* β-Ti: HSE06 mean density of states in a window of roughly ±0.4 eV centred on EF 1.627 states/eV per atom
* Ag₂Cd₂InGa [Pm]: MACE-MPA-0 (machine-learned potential) E_form 0.0 eV/atom
* Pd2AlSn [P21/c], 2 + 2 superlattice: r2SCAN cell volume per atom 17 Å³ per atom
* Sn₂Ge₂SSe₃ [Pm], 4:4 superlattice: r2SCAN+rVV10 computed band gap 0.6 eV
* CoSe, sheet: rVV10 E_form -0.1 eV/atom
* ZrTaCo [Fmmm]: MACE-MPA-0 (machine-learned potential) bulk modulus 179 GPa
* B11 TiAg [P4/nmm]: LDA (remark: doubtful: it includes the strain energy of another functional's geometry) E_form -0.1 eV/atom [experiment: formation enthalpy -3.199 kJ/mol (powder, direct synthesis calorimetry)]
* ZrTiTe₂ [P-6m2], 3:3 superlattice: r2SCAN cell volume per atom 23 Å³ per atom